ordered Mg0.5Cd0.25Zn0.25Se [Cm, monoclinic], -0.8% equibiaxial strain in (001); r2SCAN; average volume per atom 25.8 Å^3/atom
AlHfC2 [P4/mmm, tetragonal]; SCAN; average volume per atom 11.2 Å^3/atom
La2Zn [Cmcm, orthorhombic]; PET-MAD-S 1.6 (machine-learned potential) (remark: doubtful: it relaxed to a cell whose proportions differ from the given one's by over 8%); average volume per atom 29.4 Å^3/atom
AlGaCdSeS2Te [P1, triclinic]; r2SCAN+SOC; average volume per atom 26.1 Å^3/atom
WSTe [R3m, rhombohedral]; rev-vdW-DF2; average volume per atom 22.2 Å^3/atom
Ba2SbBr [P4/mmm, tetragonal]; PBEsol; average volume per atom 39.7 Å^3/atom
ordered Zr0.25Ti0.75C [Cmmm, orthorhombic]; BLYP; average volume per atom 11.3 Å^3/atom
chalcopyrite SnZnP2 [I-42d, tetragonal]; PET-OMAD-S (machine-learned potential); average volume per atom 22.3 Å^3/atom
Cs2SiS3 [C2/m, monoclinic]; r2SCAN+D4; average volume per atom 33.1 Å^3/atom
Sn2InCu6Rh3 [C2/m, monoclinic]; HISS; average volume per atom 14.3 Å^3/atom
AlZn4La6Si [I4/mmm, tetragonal]; PBEsol; average volume per atom 25.1 Å^3/atom
ordered CdAl0.75Ga0.25AsO [P1, triclinic]; HSE06; average volume per atom 19.0 Å^3/atom
AuNa3Se2 [R-3c, rhombohedral]; MACE-MPA-0 (machine-learned potential); average volume per atom 26.6 Å^3/atom
Mg3BeSe2Te2 [Pmm2, orthorhombic]; PBEsol; average volume per atom 26.8 Å^3/atom
Ir4Ni [R-3m]; HSE06; average volume per atom 13.4 Å^3/atom
WTaGeSi3 [P4mm, tetragonal], -1.6% equibiaxial strain in (100); r2SCAN; average volume per atom 14.1 Å^3/atom
Mg2CdHgS3Se [Pm]; PBEsol; average volume per atom 24.6 Å^3/atom
YPd5Ga [P4/mmm]; HSE06; average volume per atom 16.9 Å^3/atom
TaWRu4Rh2 [C2/m]; r2SCAN+SOC; average volume per atom 14.3 Å^3/atom
Si3C [P63mc]; LDA; average volume per atom 14.4 Å^3/atom
ordered PbSe1.25S0.75 [Cm, monoclinic]; LDA; average volume per atom 25.7 Å^3/atom
B3Al3P2Sb4 [P3m1]; PBEsol; average volume per atom 19.0 Å^3/atom
RhFe2 [Fd-3m, cubic]; r2SCAN (remark: doubtful); average volume per atom 12.7 Å^3/atom
ordered Ba0.25Ca0.75Sn2 [R32, rhombohedral]; PBEsol; average volume per atom 32.5 Å^3/atom
Au3RbSi [R3m, rhombohedral], +0.5% equibiaxial strain in (11-20); LDA; average volume per atom 22.3 Å^3/atom
C15 Cr2Nb, +1.5% equibiaxial strain in (001); LDA; average volume per atom 13.4 Å^3/atom; vs observed: unstrained Cr2Nb (Fd-3m): volume = 14.13 Å³/atom (diffraction)
Ga2AgLiTe4 [I-4, tetragonal], +1.2% strain applied along the [110] axis; HSE06; average volume per atom 30.5 Å^3/atom
Ga3AgAs2Se2 [P-4m2, tetragonal]; r2SCAN; average volume per atom 23.9 Å^3/atom
Zr8Pt2AgAu [I4/mmm]; HSE06; average volume per atom 20.6 Å^3/atom
ordered Cs0.5K0.5Br [Fm-3m, cubic]; r2SCAN; average volume per atom 36.6 Å^3/atom
2H-WSe2; rev-vdW-DF2; average volume per atom 20.6 Å^3/atom; vs observed: volume = 20.26 Å³/atom (diffraction)
SnMnF6 [R-3, rhombohedral]; PET-OMat-S (machine-learned potential) (remark: not the ground state); average volume per atom 16.1 Å^3/atom; vs observed: volume = 14.93 Å³/atom (diffraction)